Calculated properties

* Li2MgAs2 (Cm): r2SCAN+rVV10 calculated band gap 0.00 eV
* YNbPd2Se5 (P4/mmm): r2SCAN+rVV10 maximum on-site magnetic moment 0.40 μB, magnetization 0.00 T, abs(P(EF)) 0.00 %
* Tm2S3 (Pnma): r2SCAN cell volume per atom 20.6 A^3/atom [measured: Tm2S3 (R-3c): volume = 24.11 Å³/atom (diffraction)]
* YFeIr (Cmcm): r2SCAN calculated band gap 0.00 eV
* Co4Pt5Sb (P4/m): r2SCAN cell volume per atom 14.4 A^3/atom
* Si10B11 (P-1), without spin polarization: r2SCAN ρ_calc 2.38 g/cm³, E_coh 5.41 eV per atom, DOS at the Fermi level 0.034 per eV per atom
* ZnFe2S4 (I-4): r2SCAN cell volume per atom 20.6 A^3/atom
* SrTi2Si2 (I4/mmm): r2SCAN maximum on-site magnetic moment 0.69 μB, magnetization 0.00 T, abs(P(EF)) 0.00 %, min(E_non-FM) − EFM -6.3 meV per magnetic atom
* (01-15)-oriented ScZrO3 surface (R32): r2SCAN surface energy 1.30 J/m^2
* InGe3N3 (P-3): r2SCAN ρ_calc 5.59 g/cm³, energy above the lowest-energy combination of other phases 172 meV atom⁻¹, E_coh 4.01 eV per atom, DOS at the Fermi level 0.12 per eV per atom
* Mo4As3 (C2/m): r2SCAN B0 199 GPa
* PbHf2O2 (I4/mmm), (001) surface: r2SCAN surface energy 1.18 J/m^2
* Mn4Ta2O9 (P-3c1): r2SCAN+U ρ_calc 6.84 g/cm³, energy above the lowest-energy combination of other phases -21 meV atom⁻¹ [measured: density = 6.81 g/cm³ (hexagonal, Mn4Nb2O9 type, X-ray density)]
* LiSiB6 (Cmce): diffusion Monte Carlo on cohesion (with LDA's fixed nodes, against r2SCAN) DMC correction to E_coh -0.14 eV per atom
* CrTiNb2S4 (P2/c): r2SCAN+rVV10 calculated band gap 0.00 eV
* Be2InSi2N5 (P21): r2SCAN cell volume per atom 9.9 A^3/atom
* TiTa2AgZnSn2Ge (P4bm): r2SCAN ρ_calc 9.85 g/cm³, energy above the lowest-energy combination of other phases 124 meV atom⁻¹, E_coh 4.56 eV per atom, DOS at the Fermi level 0.36 per eV per atom
* ZnHfMoO6 (P21/c): r2SCAN calculated band gap 2.77 eV
* SrPbSn (P2/m): r2SCAN+rVV10 cell volume per atom 33.4 A^3/atom
* RhAs4 (Ia-3d): r2SCAN+rVV10 cell volume per atom 20.4 A^3/atom
* Ba3RhSe5 (P21): r2SCAN ρ_calc 5.41 g/cm³, energy above the lowest-energy combination of other phases 83 meV atom⁻¹, E_coh 4.37 eV per atom, DOS at the Fermi level 0.21 per eV per atom
* Ti3BiN (Pm-3m), double counting: fixed, bands: r2scan, kelvin: 600: r2SCAN+DMFT at 600 K with a fixed double counting relative DMFT spectral weight of the magnetic ions at the poorer gap edge (taken as 0 for no gap or a gap set by a wide band) 0.00 %
* Mn3Pd2Ga (C2/m): r2SCAN B0 121 GPa
* Ca3LaMnBi5 (R-3m): r2SCAN maximum on-site magnetic moment 4.40 μB, magnetization 0.00 T, abs(P(EF)) 0.00 %, min(E_non-FM) − EFM -113 meV per magnetic atom